Task: estimate the MN12-SX result for a neutral V$_{\mathrm{Zn}}$ center in tetragonal BeZnSe$_2$ (beryllium zinc selenide) (P-4m2, no. 115) (supercell of 32 atoms) (remark: doubtful: a hybrid seldom loses a moment, so this one has probably kept a false state from its start).
Answer: calculated widest gap near the Fermi level 3.257 eV, calculated gap between filled and empty levels 0.000 eV, net spin moment of the cell 0.000 μB and largest spin moment on one atom 0.000 μB

Task: estimate the BEEF-vdW result for Sn2BiSb3Te8 (R3m).
Answer: calculated widest gap near the Fermi level 0.366 eV and calculated gap between filled and empty levels 0.366 eV

Q: What does hybrid DFT (HSE06) give for an Ag$_{\mathrm{Hg}}$ center (site 1 of 2) in tetragonal CuHg$_2$BS$_4$ (I-4, no. 82) (on 1 of 8 sublattice sites) (remark: doubtful: the k-mesh, or the interpolation on it, may be too coarse)?
A: The calculated widest gap near the Fermi level is 1.258 eV.

Q: What does B3PW91 give for an Y$_{\mathrm{La}}$ center in orthorhombic LaGaO$_3$ (x_Y = 12.5%)?
A: The calculated widest gap near the Fermi level is 5.704 eV and the calculated gap between filled and empty levels is 5.704 eV.
In experiments on undoped LaGaO3 (Pnma), the band gap is 4.4 eV.

Q: What does DD-PBE0 give for monoclinic LaO$_2$ (lanthanum oxide) (C2/m, no. 12)?
A: The calculated widest gap near the Fermi level is 5.924 eV and the calculated gap between filled and empty levels is 5.924 eV.

Q: What does rVV10 give for β-PbO?
A: The calculated widest gap near the Fermi level is 1.844 eV and the calculated gap between filled and empty levels is 1.844 eV.
In experiments on it, the band gap is 2.7 eV (orthorhombic, indirect).

Task: estimate the HISS result for monoclinic In$_7$GaTe$_4$Se$_4$ (Pm, no. 6).
Answer: calculated widest gap near the Fermi level 1.044 eV and calculated gap between filled and empty levels 1.044 eV

Q: What does hybrid DFT (HSE06) give for a Cl$_{\mathrm{S}}$ center (next to 1 Mo and 2 W) in a sheet of WMoS$_2$Te$_2$ (on 1 of 12 sublattice sites)?
A: The calculated widest gap near the Fermi level is 1.318 eV and the calculated gap between filled and empty levels is 0.000 eV.

Q: What does hybrid DFT (HSE06) give for Sb substituting for Se (next to 1 As and 1 Se) in As2Se5 (Fdd2) (1 in 20) (remark: doubtful)?
A: The calculated widest gap near the Fermi level is 1.057 eV, the net spin moment of the cell is 1 μB and the largest spin moment on one atom is 0.501 μB.

Task: estimate the AM05 result for a neutral Bi-on-Cr antisite in BiCrF6 (R-3) (32-atom cell).
Answer: calculated widest gap near the Fermi level 1.591 eV and calculated gap between filled and empty levels 1.591 eV

Task: estimate the HISS result for thortveitite-type In$_2$Si$_2$O$_7$.
Answer: calculated widest gap near the Fermi level 5.914 eV and calculated gap between filled and empty levels 5.914 eV

Q: What does DSH give for Ba substituting for Sr in SrSnO3 (Imma) (1 in 6)?
A: The calculated widest gap near the Fermi level is 4.430 eV and the calculated gap between filled and empty levels is 4.430 eV.
When undoped SrSnO3 (Pnma) is measured, the band gap is 3.93 eV.

Task: estimate the AM05 result for monoclinic SrAgBiSe$_3$ (strontium silver bismuth selenide) (P2$_1$/m, no. 11).
Answer: calculated widest gap near the Fermi level 0.780 eV and calculated gap between filled and empty levels 0.780 eV

Task: estimate the DD-r2SCANH result for a neutral V$_{\mathrm{Si}}$ center in triclinic ZnMnSiO$_5$ (P-1, no. 2) (supercell of 32 atoms) (remark: not the ground state; doubtful).
Answer: calculated widest gap near the Fermi level 1.515 eV, calculated gap between filled and empty levels 1.515 eV, net spin moment of the cell 8 μB and largest spin moment on one atom 2.561 μB

Q: What does r2SCAN+rVV10+SOC give for Ge6SSeTe4 (P1)?
A: The calculated widest gap near the Fermi level is 0.370 eV and the calculated gap between filled and empty levels is 0.370 eV.

Task: estimate the DSH result for a Mo$_{\mathrm{Ca}}$ center in ilmenite-type CaSnO$_3$ (on 1 of 8 sublattice sites) (remark: doubtful: the moment doesn't fit the electron count, so bands are partly filled on this k-mesh).
Answer: calculated widest gap near the Fermi level 2.966 eV, calculated gap between filled and empty levels 0.000 eV, net spin moment of the cell 3 μB and largest spin moment on one atom 2.106 μB
Experiment gives undoped CaSnO3 (R-3) a band gap of 4.4 eV (powder, optical absorption).

Q: What does DFT (LDA) give for a neutral Mn$_{\mathrm{i}}$ center in monoclinic Ca$_5$MnSe$_6$ (calcium manganese selenide) (C2/m, no. 12) (supercell of 36 atoms) (remark: doubtful)?
A: The calculated widest gap near the Fermi level is 0.596 eV.

Q: What does DFT (r2SCAN) give for a P$_{\mathrm{Te}}$ center (site 1 of 7) in trigonal ordered CdSe$_{0.125}$Te$_{0.875}$ (P3m1, no. 156) (on 1 of 21 sublattice sites) (remark: doubtful)?
A: The calculated widest gap near the Fermi level is 0.831 eV.

Task: estimate the GFN1-xTB (tight binding) result for a neutral S vacancy (site 1 of 4) in W2Mo3S4Se6 (Cm) (30-atom cell) (remark: doubtful: it relaxed to a cell whose proportions differ from the given one's by over 8%).
Answer: calculated widest gap near the Fermi level 0.771 eV and calculated gap between filled and empty levels 0.771 eV

Q: What does WC give for N substituting for O (site 2 of 5) in Y2VO5 (C2/c) (1 in 20) (remark: doubtful)?
A: The calculated widest gap near the Fermi level is 2.790 eV.

Task: estimate the LAK result for an As$_{\mathrm{Te}}$ center (next to 1 Bi and 5 Sb) in a sheet of BiSb$_3$Se$_4$Te$_2$ (on 1 of 4 sublattice sites) (remark: doubtful: the moment doesn't fit the electron count, so bands are partly filled on this k-mesh).
Answer: calculated widest gap near the Fermi level 0.966 eV and calculated gap between filled and empty levels 0.000 eV

Task: estimate the hybrid DFT (HSE06) result for a Li$_{\mathrm{Zn}}$ center (site 3 of 3) in monoclinic Mg$_3$Cd$_2$Zn$_3$O$_8$ (magnesium cadmium zinc oxide) (Pm, no. 6) (on 1 of 6 sublattice sites).
Answer: calculated widest gap near the Fermi level 2.330 eV and calculated gap between filled and empty levels 0.000 eV

Task: estimate the DFT-PBEsol result for a Mn$_{\mathrm{Sc}}$ center in thortveitite (Sc$_2$Si$_2$O$_7$) (on 1 of 6 sublattice sites) (remark: doubtful).
Answer: calculated widest gap near the Fermi level 0.933 eV

Task: estimate the hybrid DFT (HSE06) result for a Lu$_{\mathrm{Sr}}$ center in tetragonal ordered Sr$_{0.5}$Ca$_{0.5}$Te$_2$ (P4/nbm, no. 125) (x_Lu = 12.5%).
Answer: calculated widest gap near the Fermi level 0.678 eV and calculated gap between filled and empty levels 0.000 eV